[MACE-MPA-0 (machine-learned potential)] Co2In2Cu [R3m]: elastic stiffness coefficient c44 = 40.75 GPa, Poisson's ratio (Hill) = 0.382, polycrystalline longitudinal elastic wave velocity vl = 3.843 km/s, isotropic aggregate VS = 1.681 km/s, Debye characteristic temperature from elastic data = 225.3 K
[DFT-HSE06] VNi2Ga [P4/mmm] (remark: doubtful: it includes the strain energy of another functional's geometry): ΔEf = -0.24 eV atom⁻¹
[DFT-r2SCAN] SrCu3InTe4 [Ama2]: cell volume per atom = 28.0 Å³/atom
[DFT-r2SCAN] BaSc2S4O12 [P-1] (remark: doubtful): electron band mass = 1.78 mₑ
[DFT-r2SCAN] Si5C [P2/m], -2.25% equibiaxial strain in (001): a-axis length = 6.129 Å, b lattice parameter = 3.491 Å, length of lattice vector c = 8.914 Å, density ρ = 2.654 g/cc, average nearest-neighbor distance = 2.068 Å, minimum first-shell distance around C = 1.632 Å
[DFT (LDA)] Cr5Fe3 [Cmmm]: magnetic moment per atom = 0.66 μ_B/atom
[DFT-HSE06] cubic inverse perovskite Ca3GeO: cell volume per atom = 21.1 Å³/atom [experiment: volume = 21.14 Å³/atom (diffraction)]
[PET-OMAD-S (machine-learned potential)] PbB2ZrO6 [R-3], at 4 GPa: cell volume per atom = 11.8 Å³/atom
[DFT-r2SCAN] Ag3Mg2F7 [I4/mmm], at 16 GPa: computed Eg = 2.07 eV
[DFT-PBEsol] ordered Mg0.25Cd0.5Zn0.25Te [R3m], R3m chemical order, 30% hetero-pairs: cell volume per atom = 32.4 Å³/atom
[PET-OMat-S (machine-learned potential)] Ba3Sr5Mg [Imm2]: cell volume per atom = 52.8 Å³/atom
[DFT-HSE06] Ga3Ge2 [R-3m] (remark: doubtful: it relaxed to a cell whose proportions differ from the given one's by over 8%): DOS near EF (about ±0.2 eV) = 0.298 states/eV per atom
[DFT-HSE06] Ca2PdRh3Ge2P2 [C2] (remark: doubtful: it includes the strain energy of another functional's geometry): ΔEf = -1.00 eV atom⁻¹
[DFT-r2SCAN] MnAu6Ag2 [C2/m], -2.4% biaxial strain in the (100) plane: maximum first-shell Ag–neighbour separation r_max = 3.039 Å, εzz (z normal to the (100) plane) = 3.627 %
[r2SCAN+rVV10] PtPdAgIn [Pmmm] (remark: doubtful): average electron speed at the Fermi level = 6.073 10⁵ m/s
[DFT-PBEsol] tantalum arsenide [I4_1md], applied [110]–[001] shear of +5.4%: computed Eg = 0.00 eV